DFT results

Crystal  Space group  Case  Theory  Remark  Result  expt.
RuO2  P42/mnm  -  PBE  -  density of states within about 0.2 eV of the Fermi level 0.596 states/eV per atom; Drude plasma energy (mean over directions) 3.466 eV; Drude plasma energy (in the basal plane) 3.445 eV; Drude plasma energy (along c) 3.508 eV; resistivity times mean free path, ρλ (mean over directions) 12.18 10⁻¹⁶ Ω m²; resistivity times mean free path, ρλ (in the basal plane) 12.62 10⁻¹⁶ Ω m²  plasma energy 5.22 eV (Drude term of Drude-Lorentz fit, bulk), plasma energy 3.16 eV (in the basal plane, for light polarised along a, at 10 K and at room temperature, from optical reflectivity, on a single crystal)
TiWGe  P-62m, hexagonal  +1% biaxial strain in the (11-20) plane  revPBE  -  density of states within about 0.2 eV of the Fermi level 0.868 states/eV per atom  -
MnS2  Pnnm, orthorhombic  -1.5% uniaxial strain along [100]  r2SCAN  -  density of states within about 0.2 eV of the Fermi level 0.208 states/eV per atom; largest spin moment on one atom 1.434 μB  unstrained MnS2 (pyrite, Pa-3): ordered moment 5 μB (for Mn)
TiMo7  P2/m  -  PBE+D2  -  density of states within about 0.2 eV of the Fermi level 0.552 states/eV per atom  -
PbSnAs2  R3m, rhombohedral  on the lattice of PbGeAs2  PBE+D3(BJ)  -  density of states within about 0.2 eV of the Fermi level 0.214 states/eV per atom; mean Fermi velocity 3.828 10⁵ m/s  -
MnZnSeTe  P3m1, trigonal  -  revTPSS  not the ground state  density of states within about 0.2 eV of the Fermi level 0.284 states/eV per atom; mean Fermi velocity 3.834 10⁵ m/s; spin polarisation near the Fermi level -1.59 %; largest spin moment on one atom 4.169 μB  -
SrAg2Al2  I4/mmm, tetragonal  on the lattice of SrAg2Sn2  LDA  -  density of states within about 0.2 eV of the Fermi level 0.565 states/eV per atom  -
AuZn2Sn2  Ccc2  +1.5% uniaxial strain along [010]  PBE+D3(BJ)  -  density of states within about 0.2 eV of the Fermi level 0.385 states/eV per atom  -
NiRu  R-3m, rhombohedral  -  PBE  -  density of states within about 0.2 eV of the Fermi level 1.402 states/eV per atom; mean Fermi velocity 3.451 10⁵ m/s  -
CoBr2  -  2D sheet  PBEsol  -  density of states within about 0.2 eV of the Fermi level 1.690 states/eV per atom; spin polarisation near the Fermi level -95.49 %; largest spin moment on one atom 2.429 μB  -
WMoN2  P3m1, trigonal  -  PBE  -  density of states within about 0.2 eV of the Fermi level 0.644 states/eV per atom  -
MoTiIrAl6  P2  at 7.5 GPa  PBE  -  density of states within about 0.2 eV of the Fermi level 0.554 states/eV per atom  -
MgSiN2  P-6m2, hexagonal  -  WC  -  density of states within about 0.2 eV of the Fermi level 0.603 states/eV per atom; mean Fermi velocity 2.022 10⁵ m/s  -
HfZr2Nb2N5  I4mm  at 10 GPa  PBE  -  density of states within about 0.2 eV of the Fermi level 0.332 states/eV per atom  -
Ti2Nb5  C2/m, monoclinic  +2% biaxial strain in the (001) plane  PBE  -  density of states within about 0.2 eV of the Fermi level 1.639 states/eV per atom; energy relative to the unstrained cell 7.942 meV/atom; mean in-plane stress, positive in tension 3.429 GPa  -
WHfS4  P-6m2, hexagonal  -  r2SCAN  doubtful  density of states within about 0.2 eV of the Fermi level 0.128 states/eV per atom  -
Mn6IrPt  P-6m2, hexagonal  -  PW91  -  density of states within about 0.2 eV of the Fermi level 0.759 states/eV per atom  -
CSi2  P-3m1, trigonal  +0.75% uniaxial strain along [11-20]  PBE  -  density of states within about 0.2 eV of the Fermi level 0.206 states/eV per atom  -
Cr4AlGeC2  P-6m2, hexagonal  -  LDA  -  density of states within about 0.2 eV of the Fermi level 0.895 states/eV per atom  -
Sr2TiTaO6  P4/mmm, tetragonal  +3% uniaxial strain along [100], other dimensions held  PBE  -  density of states within about 0.2 eV of the Fermi level 0.235 states/eV per atom; energy relative to the unstrained cell 11.00 meV/atom; uniaxial stress, positive in tension 8.943 GPa  -
Hf2GeSn  P3m1, trigonal  -  WC  -  density of states within about 0.2 eV of the Fermi level 0.842 states/eV per atom; mean Fermi velocity 4.836 10⁵ m/s  -
YCu2Er  Fm-3m, cubic  -  PBEsol  -  density of states within about 0.2 eV of the Fermi level 1.643 states/eV per atom; mean Fermi velocity 1.880 10⁵ m/s; spin polarisation near the Fermi level -61.83 %; shear modulus (Hill average) 37.08 GPa; Young's modulus (Hill average) 95.02 GPa; elastic constant C11 114.8 GPa  -
TaNbCo6  P-6m2, hexagonal  -  WC  -  density of states within about 0.2 eV of the Fermi level 0.914 states/eV per atom  -
Nb2TiRe  P2/m, monoclinic  -1.2% biaxial strain in the (001) plane  PBEsol  -  density of states within about 0.2 eV of the Fermi level 1.048 states/eV per atom; energy relative to the unstrained cell 4.725 meV/atom; mean in-plane stress, positive in tension -3.497 GPa  -
InS  F-43m, cubic  at 1.5 GPa  LDA (VWN)  -  density of states within about 0.2 eV of the Fermi level 0.595 states/eV per atom; mean Fermi velocity 4.559 10⁵ m/s  -
L12 PtNi3  -  on the lattice of PtCu3  PBE  doubtful  density of states within about 0.2 eV of the Fermi level 1.695 states/eV per atom; mean Fermi velocity 2.235 10⁵ m/s  -
BaAl4  I4/mmm, tetragonal  +3% biaxial strain in the (001) plane  LDA  -  density of states within about 0.2 eV of the Fermi level 0.329 states/eV per atom; energy relative to the unstrained cell 11.21 meV/atom; mean in-plane stress, positive in tension 2.299 GPa  -
Pt2GeSi  Pmc21, orthorhombic  -  r2SCAN  -  density of states within about 0.2 eV of the Fermi level 0.230 states/eV per atom  -
gamma'-MoC  P63/mmc  on the lattice of MoN  LDA  -  density of states within about 0.2 eV of the Fermi level 0.330 states/eV per atom  -
CuCr2S4  C2/m  -  LDA  not the ground state  density of states within about 0.2 eV of the Fermi level 0.699 states/eV per atom; spin polarisation near the Fermi level 15.88 %; largest spin moment on one atom 0.916 μB  -
MgLa6Al  P4/mmm, tetragonal  +3% uniaxial strain along [001], other dimensions held  PBE  -  density of states within about 0.2 eV of the Fermi level 1.239 states/eV per atom  -
CoRu2Si6  Immm  on the lattice of CoNi2Si6  LDA  -  density of states within about 0.2 eV of the Fermi level 0.315 states/eV per atom  -